Simulation summary

crystal; space group; theory; remark; result; measured
Co4 Fe3 Sc1; Im-3m, no. 229; r²SCAN; -; "largest atomic moment 3.12 μB; magnetisation 1.76 T; size of the spin polarisation at Fermi level 38 %; lead of parallel spins over the best other order 210 meV per magnetic atom"; -
Bi8 Cr3 Fe5 O24; P1, no. 1; r²SCAN+U; -; "largest atomic moment 3.91 μB; magnetisation 0.05 T; lead of parallel spins over the best other order -89 meV per magnetic atom"; -
LuTe; P-6m2; r²SCAN+rVV10; the magnetic order is undecided; "largest atomic moment 0.28 μB; magnetisation 0.17 T; size of the spin polarisation at Fermi level 31 %; lead of parallel spins over the best other order 0.0 meV per magnetic atom"; -
Fe1 Ni1; I4_1/amd, no. 141; r²SCAN; -; "largest atomic moment 3.02 μB; magnetisation 1.91 T; size of the spin polarisation at Fermi level 68 %; lead of parallel spins over the best other order 107 meV per magnetic atom"; "Fe1 Ni1 (Fm-3m): saturation magnetisation 1.6 T (300 K, saturation flux density, quasi-static); Fe1 Ni1 (alloy, Fm-3m): ordered moment 2.6 μB (for Fe, neutron diffuse scattering)"
K1 Mo6 S8; R-3, no. 148; r²SCAN; -; "largest atomic moment 0.12 μB; size of the spin polarisation at Fermi level 40 %"; -
Fe6 H1 Si6; P3, no. 143; r²SCAN; -; "largest atomic moment 1.79 μB; magnetisation 0.44 T; size of the spin polarisation at Fermi level 42 %; lead of parallel spins over the best other order 7 meV per magnetic atom"; -
F1 Fe1 O1; P-6m2, no. 187; r²SCAN+U; -; "largest atomic moment 3.84 μB; magnetisation 0.00 T; lead of parallel spins over the best other order -269 meV per magnetic atom"; F1 Fe1 O1 (P42/mnm): ordered moment 4.8 μB (for Fe, 4.2 K)
Mn1 O3 Zn1; R3c, no. 161; r²SCAN; -; "largest atomic moment 2.47 μB; magnetisation 0.00 T; lead of parallel spins over the best other order -5 meV per magnetic atom"; -
defect chalcopyrite MnGa2S4; -; HSE06; -; "largest atomic moment 4.34 μB; magnetisation 0.00 T; lead of parallel spins over the best other order -4 meV per magnetic atom"; -
YMnCu4; F-43m; r²SCAN; -; "largest atomic moment 4.30 μB; magnetisation 0.58 T; size of the spin polarisation at Fermi level 38 %; lead of parallel spins over the best other order 11 meV per magnetic atom"; -